According to hybrid DFT (HSE06), triclinic YSc<sub>5</sub>WO<sub>12</sub> (P1, #1) has an average distance between Y and its 6 nearest neighbours of 2.259 Å. According to vdW-DF2, monoclinic Mg<sub>3</sub>Zn<sub>3</sub>S<sub>2</sub>Te<sub>2</sub>Se<sub>2</sub> (Cm, #8) has a mean atomic volume of 27.6 Å³/atom. According to DFT (r2SCAN), Ba2ZnO3 (Immm) has a lowest zone-center optical phonon frequency (negative if imaginary) of -204.9 1/cm, an orientationally averaged electronic relative permittivity ε<sub>r</sub>,∞ of 4.505 and a n<sub>∞</sub> (orientational average) of 2.123. According to SOGGA, rhombohedral Na<sub>2</sub>ScO<sub>6</sub>Br (R-3, #148) has an elastic modulus C<sub>13</sub> of 77.70 GPa, an elastic modulus C<sub>33</sub> of 211.6 GPa, an elastic modulus C<sub>44</sub> of 69.82 GPa, a Hill-averaged Poisson ratio of 0.263, a longitudinal sound velocity v<sub>l</sub> (polycrystalline) of 7.488 km/s and an aggregate shear-wave velocity V<sub>S</sub> of 4.245 km/s. According to MS-PBEl, Zn3BiI3 (Pm) (remark: doubtful: it includes the strain energy of another functional's geometry) has an E<sub>form</sub> of -0.29 eV atom⁻¹. According to hybrid DFT (HSE06), LiInTe2 (P-3m1) (+1.5% uniaxial strain along [11-20]) has a theoretical energy gap of 0.72 eV. In experiments on unstrained LiInTe2 (tetragonal, I-42d), the band gap is 1.5 eV (direct). At the hybrid DFT (HSE06) level, tetragonal La<sub>2</sub>AuO<sub>2</sub> (I4/mmm, #139) (remark: doubtful: it includes the strain energy of another functional's geometry) shows an E<sub>form</sub> of -2.63 eV atom⁻¹. At the DFT (LDA) level, orthorhombic Rb<sub>2</sub>PdOSe (Imm2, #44) shows an electron band mass of 0.90 m₀. At the DFT (r2SCAN) level, tetragonal Zr<sub>2</sub>Cu<sub>2</sub>GeSiP<sub>2</sub> (P-4m2, #115) shows an intrinsic resistivity at 300 K of 16.2 μΩ-cm. At the DFT-PBEsol level, tetragonal Ru<sub>2</sub>CO (I4<sub>1</sub>/amd, #141) (remark: without LO-TO splitting) shows a highest Γ-point phonon frequency of 491 1/cm. According to DD-r²SCANH, monoclinic HfSSe (C2/m, #12) has a theoretical energy gap of 1.44 eV. At the PET-OMat-S (machine-learned potential) level, rhombohedral GaAlAsBi (R3m, #160) shows a lowest zone-center optical phonon frequency (negative if imaginary) of 28.88 1/cm. According to DFT (r2SCAN), Cd4ZnSTe4 (R3m) has an electron band mass of 0.11 m₀. According to hybrid DFT (HSE06), rhombohedral ordered In<sub>0.75</sub>Al<sub>0.25</sub>N (R-3m, #166) has a theoretical energy gap of 1.85 eV. At the DD-RSH-CAM level, tetragonal lithium telluride (P4/nmm, #129) shows a theoretical smallest direct gap of 3.462 eV. At the DFT-PBEsol level, orthorhombic ordered In<sub>0.25</sub>Al<sub>0.75</sub>Sb (Pmm2, #25) (uniaxially strained by +1.6% along [100]) shows a theoretical energy gap of 0.80 eV. At the DFT-PBEsol level, BaSrTe2 (R3m) shows a harmonic mean of the directional hole effective masses of 0.339 m₀, a modulus of rigidity (Hill average) of 17.49 GPa, an isotropic Young's modulus in the Voigt–Reuss–Hill (VRH) scheme of 44.60 GPa, an elastic modulus C<sub>11</sub> of 50.35 GPa and an elastic modulus C<sub>12</sub> of 23.08 GPa. At the DFT (r2SCAN) level, TlTeS (P1) (+2.25% biaxial strain in the (001) plane) (remark: doubtful) shows an orientationally averaged electronic relative permittivity ε<sub>r</sub>,∞ of 9.730 and a n<sub>∞</sub> (orientational average) of 3.119. According to RS-DDH+SOC, rhombohedral MgZn<sub>4</sub>Se<sub>3</sub>Te<sub>2</sub> (R3m, #160) (-2% (0001) biaxial strain) has a theoretical smallest direct gap of 1.258 eV. At the hybrid DFT (HSE06) level, trigonal LiBiCl<sub>6</sub> (P312, #149) (remark: doubtful) shows a harmonic mean of the directional hole effective masses of 2.303 m₀. At the DFT (r2SCAN) level, monoclinic stannic oxide (C2/m, #12) shows a mean atomic volume of 14.0 Å³/atom. In experiments on SnO2 (P42/mnm), the volume is 11.92 Å³/atom (diffraction). According to DFT-PBEsol, tetragonal NaCu<sub>2</sub>VSe<sub>4</sub> (P-42m, #111) has an elastic modulus C<sub>11</sub> of 59.72 GPa, an elastic modulus C<sub>12</sub> of 12.82 GPa, an elastic modulus C<sub>13</sub> of 7.00 GPa, an elastic modulus C<sub>33</sub> of 31.86 GPa and an elastic modulus C<sub>44</sub> of -1.07 GPa. According to HSE06+D3(BJ), triclinic Ta<sub>2</sub>TiSnS<sub>8</sub> (P-1, #2) has a density of electronic states g(E) within roughly 0.4 eV on either side of the Fermi level of 0.344 states/eV per atom and a maximum zone-centre vibrational frequency of the computational cell of 368.6 1/cm. According to PBEsol+DMFT, orthorhombic TaMoAuPt (Pmmm, #47) has a highest long-lived on-site d-electron moment in the paramagnetic (PM) phase of 0.256 Bohr magnetons, a largest unscreened (instantaneous) d-shell local moment of 1.758 Bohr magnetons and a quasiparticle mass enhancement 1/Z of 1.126. At the PET-OMat-S (machine-learned potential) level, rhombohedral KRuSe<sub>2</sub> (R3m, #160) shows an E<sub>form</sub> of -0.49 eV atom⁻¹. According to DFT (LDA), Zr4SeS (C2/m) (remark: doubtful: it includes the strain energy of another functional's geometry) has an E<sub>form</sub> of -1.05 eV atom⁻¹. At the hybrid DFT (HSE06) level, hexagonal Ca<sub>2</sub>PtAuP<sub>2</sub> (P-6m2, #187) (+1.5% (001) biaxial strain) shows a density of electronic states g(E) within roughly 0.2 eV on either side of the Fermi level of 0.158 states/eV per atom, an energy difference ΔE with respect to the unstrained lattice of 3.565 meV/atom and an average in-plane stress (tensile positive) of 1.950 GPa. At the DFT (r2SCAN) level, monoclinic barium peroxide (C2/m, #12) shows an average Ba-site bond length (8 nearest neighbors) of 2.768 Å. According to r²SCAN+D3(BJ), rhombohedral ZnAlAsS (R3m, #160) has a harmonic mean of the directional hole effective masses of 0.305 m₀. At the DFT (LDA) level, TaW3 (Immm) (+2% biaxial strain in the (001) plane) shows a mean atomic volume of 16.1 Å³/atom. At the PET-OMAD-S (machine-learned potential) level, SrCd2SnSi (I4mm) shows an E<sub>form</sub> of -0.29 eV atom⁻¹. At the WC level, tetragonal Mg<sub>6</sub>CuAg (I4/mmm, #139) shows a theoretical energy gap of 0.00 eV.